r2SCAN+rVV10 predicts that L12 Pt3Ni in Pm-3m (remark: doubtful) has an average volume per atom of 14.1 Å³/atom.
Measurements on PtGe (Pnma) find a volume of 16.14 Å³/atom (diffraction). MACE-MPA-0 (machine-learned potential) gives orthorhombic platinum monogermanide an average volume per atom of 16.8 Å³/atom.
PET-MAD-S 1.6 (machine-learned potential) gives AlMg4Sb in R-3m an average volume per atom of 25.0 Å³/atom.
PBEsol predicts that InAlO3 in R32 has an average volume per atom of 10.6 Å³/atom.
vdW-DF-C09 predicts that Sb3GaSe4Te2 in Cm has an average volume per atom of 27.3 Å³/atom.
PET-MAD-S 1.6 (machine-learned potential) gives TiTl2F6 in P-3m1 an average volume per atom of 16.1 Å³/atom.
Stillinger-Weber (force field) predicts that ZnHg2S2Se in P3m1 has an average volume per atom of 24.2 Å³/atom.
PBEsol predicts that 3R-calcium digermanide has an average volume per atom of 23.5 Å³/atom.